{"compound": "magnesite (MgCO3)", "space_group": "R-3c", "system": "at 5 GPa", "method": "DFT (PBEsol)", "computed smallest direct gap [eV]": 5.577}
{"compound": "K2TlPO4", "space_group": "I-42m, no. 121", "method": "HSE06 hybrid DFT", "computed smallest direct gap [eV]": 4.740}
{"compound": "Mg2Cd5STe6", "space_group": "R3m", "system": "-1.2% biaxial strain in the (0001) plane", "method": "r2SCAN meta-GGA", "computed smallest direct gap [eV]": 0.872}
{"compound": "ordered Mg0.5Zn0.5S0.75Te0.25", "space_group": "Amm2, no. 38", "system": "at 4 GPa", "method": "HISS", "computed smallest direct gap [eV]": 2.439}
{"compound": "AlN", "space_group": "Fm-3m", "method": "r²SCANh", "computed smallest direct gap [eV]": 7.382, "experiment": "AlN (F-43m): smallest direct gap 5.93 eV (film, spectroscopic ellipsometry)"}
{"compound": "In3Al3Sb2As4", "space_group": "P3m1", "method": "SG4", "remark": "doubtful: the gap is so narrow that the bands may be crossed or inverted", "computed smallest direct gap [eV]": 0.126}
{"compound": "B3 beryllium sulfide", "system": "+2% uniaxial strain along [110], other dimensions held", "method": "DFT (PBEsol)", "computed smallest direct gap [eV]": 5.363}
{"compound": "YTeCl", "space_group": "P4/nmm, no. 129", "method": "HSE06 hybrid DFT", "computed smallest direct gap [eV]": 1.254}
{"compound": "Cu2CdSiSSe3", "space_group": "Cm, no. 8", "system": "+1.6% uniaxial strain along [100], other dimensions held", "method": "HSE06 hybrid DFT", "computed smallest direct gap [eV]": 1.624, "energy relative to the unstrained cell [meV/atom]": 1.908, "uniaxial stress, positive in tension [GPa]": 1.712}
{"compound": "LuScS2BrCl", "space_group": "Pmm2", "method": "HSE06+D3", "computed smallest direct gap [eV]": 3.412}
{"compound": "cubic cadmium telluride", "system": "+0.5% uniaxial strain along [111]", "method": "DFT (PBEsol)", "computed smallest direct gap [eV]": 0.605, "experiment": "unstrained CdTe (cubic, F-43m): band gap 1.45 eV"}
{"compound": "ordered Sr2Zn0.5Cd0.5As2", "space_group": "Cm, no. 8", "method": "HSE06 hybrid DFT", "computed smallest direct gap [eV]": 1.278}